compound	space group	case	measured	theory	result
InGa5PSb5	P3m1	-	-	r2SCAN	C$_{44}$ 29.36 GPa; VRH Poisson's ratio 0.250; Vickers hardness H$_V$ from an empirical formula 4.857 GPa; speed of sound (longitudinal, polycrystalline) 4.241 km/s; speed of sound (shear waves, polycrystal) 2.447 km/s; Debye temperature derived from elastic moduli 265.1 K
AgNa2AsS4	Pmn21	on the lattice of AgCu2AsS4	-	PBEsol	electron effective mass m* 0.32 m0
Bi$_3$Ga$_2$AlCd$_3$Te$_3$	Cc	-	-	PBEsol	total energy with respect to the Cm configuration with 67% unlike-atom pairs -0.268 meV per atom
WBi$_2$O$_6$	C2/m	-1% biaxial strain in the (100) plane	unstrained WBi2O6 (C2/m): volume = 14.40 Å³/atom (diffraction)	r2SCAN	volume 13.8 Å^3/atom